Simulation summary

At the MS0 level, Ca$_{5}$MgS$_{6}$ [#12] shows a calculated widest band gap in the vicinity of the Fermi level of 3.252 eV and a calculated electronic gap between occupied and empty levels of 3.252 eV.
According to PET-OMAD-S (machine-learned potential), Ba$_{2}$GaSe [#63] (remark: without LO-TO splitting) has a maximum zone-center phonon frequency (no LO-TO splitting) of 162 cm-1.
According to vdW-DF3-opt1, Sr2Cu3ZnSn4 [C222] has an average DOS within approximately ±0.4 eV of the Fermi level of 0.357 states/eV per atom.
According to HSE06+D3(BJ), a neutral interstitial fluorine atom in Bi$_{3}$SbSe$_{3}$Te$_{3}$ [#8] (30-site supercell) has a calculated widest band gap in the vicinity of the Fermi level of 0.561 eV and a calculated electronic gap between occupied and empty levels of 0.000 eV.
At the r2SCAN meta-GGA level, a thin film exposing the (10$\bar{1}$0) face of TiCu$_{2}$ (~7 Å thick, outermost Cu replaced by Co) (remark: doubtful) shows an average DOS within approximately ±0.2 eV of the Fermi level of 0.930 states/eV per atom, a spin polarization near E$_{F}$ of -22.39 % and a largest on-site spin moment of 1.829 μB.
According to r2SCAN meta-GGA, the orthorhombic BaCu$_{2}$S$_{2}$(001) surface (t$_{film}$ = 5.1 Å) has an ionization potential (IP) of 3.8 eV.
According to r2SCAN+D3(BJ)-ATM, a cadmium dopant on a silicon site in β-distrontium silicate [#14] (1 of 4 replaced) has a ΔE$_{sub}$ of 11.1 eV.
According to r2SCAN+rVV10, boron nitride (BN) [#187] has a calculated bandgap of 4.9 eV. In the lab, it shows an optical gap of 6.04 eV (deep-UV cryogenic micro-photoluminescence of the exciton).
According to DFT (PBEsol), MgLaRhGe$_{2}$ [#119] has a bulk modulus B of 102 GPa.
According to r2SCAN+SOC, a tin dopant on an indium site (site 1 of 3) in In$_{3}$GaAl$_{3}$P$_{7}$ [#160] (1 of 9 replaced) (remark: doubtful: it includes the strain energy of another functional's geometry) has a ΔE$_{sub}$ of 1.6 eV.
At the r2SCAN meta-GGA level, the Sc$_{2}$Hf$_{3}$N$_{4}$(10$\bar{1}$0) surface [#164] (t$_{film}$ = 5.5 Å) shows a vacuum work function of 3.8 eV.
According to HSE06 hybrid DFT, the (010) surface of Cu2InSe2S [Cc] (17.6 Å film) has an average DOS within approximately ±0.2 eV of the Fermi level of 0.419 states/eV per atom.
According to HISS, the WRu$_{3}$CoSi$_{5}$(110) surface [#99] (t$_{film}$ = 8.2 Å) (remark: doubtful: the k-mesh, or the interpolation on it, may be too coarse) has a vacuum work function of 4.9 eV.
According to DFT (PBEsol), Ca$_{6}$Mg$_{5}$Al [#12] has an average DOS within approximately ±0.4 eV of the Fermi level of 0.746 states/eV per atom.
According to HSE06 hybrid DFT, gold(III) phosphate (AuPO$_{4}$) [#15] (remark: doubtful) has a calculated widest band gap in the vicinity of the Fermi level of 3.611 eV.
At the HSE06 hybrid DFT level, Tl2MnSiSe4 [I-42m] (remark: not the ground state) shows a net magnetic moment μ of 0.6 Bohr magnetons per atom.